crystal & space group & case & functional & remark & result & lab value \\
\hline
RuNiGaAl & P4mm & -2% biaxial strain in the (001) plane & PET-OMAD-S (machine-learned potential) & - & volume 12.3 Å³/atom & - \\
InN & - & under biaxial strain of +3% in the (0001) plane & GGA-PBEsol & - & volume 15.9 Å³/atom & unstrained InN (P63mc): volume = 15.39 Å³/atom (diffraction) \\
ZrSSe & - & 2D slab & WC+SOC & - & hole mass (harmonic mean over directions) 0.179 m_e & - \\
PtNi6 & C2/m & spins ferromagnetic & LDA & - & volume 10.9 Å³/atom & - \\
ordered Ga0.5Al0.5N & P3m1 & under biaxial strain of -1.6% in the (0001) plane & GLLB-SC & - & mean electron mass 0.29 m_e & - \\
rock-salt BaSe & Fm-3m & - & GGA-PBEsol & - & hole mass (harmonic mean over directions) 0.457 m_e & - \\
HgTe & F-43m & +0.8% [110] uniaxial strain & GGA-PBE & - & lowest optical phonon at the zone centre (negative if imaginary) 95.79 cm⁻¹ & - \\
Al2Ga4InYN8 & Pm & +1.2% [100] uniaxial strain & LDA & - & computed smallest direct gap 1.509 eV & - \\
GeSiCSn & P3m1 & - & AM05 & - & volume 18.5 Å³/atom & - \\
LiTiO3 & P4mm & - & GGA-PBEsol & - & lowest optical phonon at the zone centre (negative if imaginary) 166.0 cm⁻¹ & - \\
ScCaSrGeO6 & F-43m & - & LAK & - & computed band gap 0.00 eV & - \\
Ge3C5 & P-43m & - & SevenNet-0 (machine-learned potential) & without LO-TO splitting & top optical phonon 925 cm-1 & - \\